Compound; Space group; Case; Theory; Computed VBM–CBM gap [eV]; expt.
trigonal LaScO3; P3m1; -; revTPSS; 3.69; LaScO3 (Pnma): band gap = 6.0 eV (onset of optical conductivity)
orthorhombic BaPbO2; Pma2; +3% uniaxial strain along [100], other dimensions held; HSE06@PBE; 2.46; -
rhombohedral AgCuBr2; R3m; -; PBE; 0.38; -
Ba2CaWS6; I4/m; -2% biaxial strain in the (001) plane; HSE06@PBE; 1.11; -
ScGa2BN4; Pm; -; PBE; 2.25; -
rhombohedral Hf3SSe5; R3; +1% biaxial strain in the (0001) plane; HSE06@PBE; 1.45; -
orthorhombic SrMgH4; Cmc2_1; at 4 GPa; PBE; 2.51; -
Sn2GeSiO6; R3; -; PBE; 2.03; -
LiTaO3; Pnma; -; r2SCAN; 3.20; LiTaO3 (R3c): band gap = 4.7 eV
trigonal Ga5AlN5P; P3m1; +4.5% biaxial strain in the (0001) plane; WC; 0.00; -
rhombohedral ordered Ga0.125Al0.875P; R3m; +2% biaxial strain in the (11-20) plane, other dimensions held; LDA; 1.38; -
tetragonal ScSi2NbO8; I-4m2; -; HSE06; 4.38; -
tetragonal PdPtGe2; P4mm; started as Pmm2; PBEsol; 0.00; -
rhombohedral NaAg4Sb2; R-3m; -; PBE+D3(BJ); 0.00; -
trigonal GeSi5; P3m1; -; GFN1-xTB (tight binding); 0.47; -
trigonal SrAlSiH; P3m1; on the lattice of SrAlGeH; GW (G0W0@PBE); 1.16; unstrained SrAlSiH (P3m1): optical gap = 0.63 eV (at an unstated temperature, by optical absorption)